Computed values

AlAuCu2 [F-43m]
functional: DFT (PBEsol)
volume: 13.6 Å³ per atom

purple plague (Al2Au), at 3 GPa
functional: PET-OMat-S (machine-learned potential)
volume: 18.0 Å³ per atom
experimental value: Al2Au (Fm-3m) at ambient pressure: volume 18.00 Å³/atom (diffraction)

CuNd2O4 [I4/mmm], +1.5% biaxial strain in the (001) plane
functional: DFT (PBEsol)
strain normal to the (001) plane: -0.864 %

PbBr2 [P4_2/mnm]
functional: GW (G0W0@PBE)
theoretical smallest direct gap: 3.785 eV
experimental value: PbBr2 (Pnma): band gap 4.1 eV (8 K, two-photon excitation spectroscopy)

AlCu3Pt [R3m]
functional: EAM (force field)
volume: 13.2 Å³ per atom

Zr2SrBaO6 [P4/mmm]
functional: DFT-LDA
energy of formation: -3.86 eV per atom

Al4PSb3 [Pmm2], +2% biaxial strain in the (001) plane, other dimensions held
functional: r2SCAN meta-GGA
remark: doubtful
hole mass (harmonic mean over directions): 0.354 m_e

stishovite (SiO2) [P4_2/mnm]
functional: PET-OMAD-S (machine-learned potential)
shear modulus (Hill average): 203.4 GPa
Young's modulus (Hill average): 491.7 GPa
experimental value: shear modulus 220 GPa (stishovite, 298 K, Voigt-Reuss-Hill average), Young's modulus 536.2 GPa (stishovite)

AlIn5N6 [Pmm2]
functional: r2SCAN meta-GGA
volume: 14.6 Å³ per atom

Zn3Hg3S5Se [P3m1]
functional: PBE+D3
mean electron mass: 0.07 electron masses

SnGe3O8 [Immm]
functional: MS2
hole mass (harmonic mean over directions): 1.351 m_e

MoReS2Te2 [P3m1], -1.6% uniaxial strain along [0001]
functional: PBE+D3(BJ)
volume: 19.8 Å³ per atom

Be [P6_3/mmc]
functional: DFT (PBEsol)
bulk modulus: 124 GPa
experimental value: bulk modulus 109 GPa (298 K)

Pb2HfRuO6 [P4mm]
functional: DFT (PBE)
net moment: 0.18 μB per atom

SnMg2GeO6 [R3], at 4 GPa
functional: revPBE+D3(BJ)
theoretical band gap: 3.18 eV

MnCdTe2 [I-42d]
functional: DFT (PBE)
remark: not the ground state
bulk modulus: 37 GPa
experimental value: Cd0.5Mn0.5Te (alloy, zincblende, F-43m): bulk modulus 40 GPa (ultrasonic)